Calculated properties

rock-salt zirconium carbide / PBEsol / average DOS within approximately ±0.2 eV of the Fermi level: 0.156 states/eV per atom / average band velocity magnitude at E_F: 5.571 10⁵ m/s
Ta4NbMoC2N4 in P3m1, trigonal / MACE-MPA-0 (machine-learned potential) / C44: 63.88 GPa
rock-salt silicon carbide in Fm-3m, cubic, under biaxial strain of +3% in the (001) plane / PET-MAD-S 1.6 (machine-learned potential) / lowest ω_opt(Γ) (< 0 if imaginary): 180.2 1/cm
ordered Ge0.5Si0.5C in P-3m1, trigonal / r2SCAN (remark: doubtful: it includes the strain energy of another functional's geometry) / E_f: 0.48 eV atom⁻¹
Pb2HfTiO6 in P4mm / mBJ / directional harmonic mean hole mass ⟨1/m_h*⟩⁻¹: 0.657 mₑ
ordered AlSe0.5S0.5 in P-6m2, hexagonal / MACE-MPA-0+D3(BJ) (machine-learned potential) / incompressibility: 38 GPa
vaterite calcium carbonate (Ama2 model), under an applied pressure of 5 GPa / LDA / mean atomic volume: 10.5 Å^3/atom [experiment: CaCO3 (Ama2) at ambient pressure: volume 12.51 Å³/atom (293 K, diffraction)]
ordered Sc0.8Al0.2N in R-3m, rhombohedral / PET-MAD-S 1.6 (machine-learned potential) / lowest ω_opt(Γ) (< 0 if imaginary): 134.9 1/cm